Computed values

tetragonal YNbO$_{4}$ (spin-unpolarized) was studied in HSE, where its average volume per atom equals 12.3 Å^3/atom. In the lab, YNbO4 (C2/c) shows a volume of 12.36 Å³/atom (diffraction).